DFT results

r²SCAN predicts that cadmium selenide in P63/mmc has an incompressibility of 70 GPa. In the lab, CdSe (wurtzite, P63mc) shows a bulk modulus of 53 GPa. PET-OMat-S (machine-learned potential) gives CsNa2Bi in R-3m an incompressibility of 9 GPa. SevenNet-l3i5 (machine-learned potential) gives Au7Zn2 in P-31m an incompressibility of 117 GPa. HSE06 predicts that NiMoCl6 in R-3 has an incompressibility of 33 GPa. PET-OMat-S (machine-learned potential) predicts that Ru6Pd5Ni in Immm has an incompressibility of 230 GPa. LDA gives Cs2PdH6 in Fm-3m an incompressibility of 16 GPa. GGA-PBEsol predicts that Zn3Hg5Se4Te4 in P3m1 (Cm configuration, 50% heteroatomic pairs) has an incompressibility of 49 GPa. HSE06 predicts that Sc2SnSb in Cmcm has an incompressibility of 73 GPa. MACE-MPA-0 (machine-learned potential) predicts that Cd4HfSiO8 in P2/m has an incompressibility of 139 GPa. PET-MAD-S 1.6 (machine-learned potential) gives Ge5S2SeTe2 in R-3m an incompressibility of 57 GPa. r²SCAN predicts that Mg2Zn2Se3Te in P3m1 has an incompressibility of 51 GPa. PET-OMAD-S (machine-learned potential) gives MgAgCl3 in P-31m an incompressibility of 22 GPa. r²SCAN gives titanium diboride in P6/mmm (in the unit cell of CrB2) an incompressibility of 353 GPa. Measurements on unstrained TiB2 (P6/mmm) find a bulk modulus of 247.5 GPa. MACE-MPA-0 (machine-learned potential) gives Cu10AlPt in P-62m an incompressibility of 137 GPa. HSE06 predicts that Hf2AuNiCu2In2 in P-4m2 has an incompressibility of 138 GPa. SevenNet-l3i5 (machine-learned potential) gives NdGa2Sb in P4/mmm an incompressibility of 54 GPa. PET-OMat-S (machine-learned potential) predicts that Ga7P4Sb3 in R3m has an incompressibility of 57 GPa. HSE06 predicts that KBaAs in F-43m has an incompressibility of 24 GPa. r²SCAN gives Sc4PtNi2Ge in R-3m an incompressibility of 119 GPa. GGA-PBEsol gives TiFeCoGa in F-43m an incompressibility of 216 GPa. r²SCAN gives TaW4Co4 in I4/mmm (in the unit cell of TaW4Mo4) an incompressibility of 128 GPa. GGA-PBEsol gives AuPd4In in Cmmm an incompressibility of 178 GPa. SevenNet-0 (machine-learned potential) predicts that La2Ir3PdSi4 in P-4m2 has an incompressibility of 146 GPa. GGA-PBEsol gives PbGe7 in P-4m2 an incompressibility of 59 GPa.